First-principles data

When cubic TaC is calculated with PET-MAD-S 1.6 (machine-learned potential), the G_VRH is 140.9 GPa, the E_VRH is 357.1 GPa, the elastic stiffness constant C11 is 619.8 GPa, the elastic stiffness constant C12 is 73.62 GPa, the elastic stiffness constant C44 is 87.42 GPa and the polycrystalline Poisson's ratio ν (Hill average) is 0.267. Experiment gives TaC (Fm-3m) a shear modulus of 220 GPa (B1, 300 K), a Young's modulus of 560 GPa, a C11 of 595 GPa (B1, single crystal, ultrasonics), a C12 of 150 GPa (B1, single crystal, neutron data), a C44 of 190 GPa (B1, single crystal, neutron data) and a Poisson's ratio of 0.24 (298 K).
We ran WC on LaN (space group Fm-3m) (on the lattice of InN) and found that its DOS(EF) is 0.423 states/eV per atom and its avg. Fermi velocity vF is 7.025 10⁵ m/s.
When MgAl3 (space group Cmmm) (+3% biaxial strain in the (001) plane) is calculated with PBEsol, the mean density of states in a window of roughly ±0.2 eV centred on EF is 0.406 states/eV per atom and the mean in-plane stress (negative in compression) is 2.262 GPa.
We ran PBE on AuZnAl (space group F-43m) and found that its volume is 19 Å³ per atom.
We ran GW (G₀W₀@PBE) on Ga2TeSe (space group P-6m2) and found that its calculated Eg is 0.9 eV. Measurements on GaTe0.5Se0.5 (alloy, monoclinic, C2/m) find a band gap of 1.8 eV (nanostructure, photoluminescence).
When HfZr3O8 (space group P-4m2) (+1.6% (001) biaxial strain) is calculated with revPBE, the calculated Eg is 3.8 eV.
When Cr3Os (space group Pm-3n) is calculated with TPSS, the mean density of states in a window of roughly ±0.2 eV centred on EF is 1.343 states/eV per atom.
When ScLuAl2O6 (space group Pmma) is calculated with PBEsol, the me* is 1.44 m₀.